r²SCAN predicts that TaNbS (space group No. 129) has a shear modulus of 61 GPa and a Young's modulus of 148 GPa.

PBEsol predicts that the (0001) surface plane of Ca2Th3Ge3 (space group No. 193) has a surface energy of 0.97 J/m².

r²SCAN+rVV10 gives PbLa6HfO12 (space group No. 148) a formation energy of -3.47 eV per atom.

r²SCAN predicts that Ta2W2C3 (space group Pmc21) has a net magnetic moment of 0.00 μB per atom.

HSE06 gives NaBa3PS3Br4 (space group No. 173) a calculated least direct gap of 3.45 eV and a calculated band gap with spin-orbit coupling of 3.23 eV.

r²SCAN predicts that Ti2TaAu2B4 (space group No. 164) has a net magnetic moment of 0.00 μB per atom.

r²SCAN+rVV10 predicts that In24GeBi22Te (space group P-4m2) has a density of 7.00 g/cm³, an energy above competing phases of 4 meV/atom, a cohesive energy of 2.68 eV/atom and a states at Fermi level of 0.02 per eV per atom.

r²SCAN+D4 predicts that As2Se3 (space group No. 14) has a volume of 28.6 Å³ per atom. Experiment gives As2Se3 (C2/m) a volume of 23.13 Å³/atom (diffraction).

RPBE predicts that the (110) surface plane of BiRh2Te3 (space group No. 6) has an adsorption energy of C by RPBE of 4.23 eV, an adsorption energy of CH3 by RPBE of 1.02 eV and an adsorption energy of C less that of CH3 by RPBE of 3.21 eV.

r²SCAN predicts that the (100) surface plane of CuP (space group No. 61) has a work function of 4.50 eV.

the tool for HSE06 with many-body dispersion gives GeS2 (space group No. 165) (scheme: MBD-FI, parts: layers) an exfoliation energy in HSE06 without a dispersion term of -3.2 meV/Å².

HSE06 gives KIrTe2 (space group No. 166) a calculated least direct gap of 1.73 eV and a calculated band gap with spin-orbit coupling of 1.25 eV.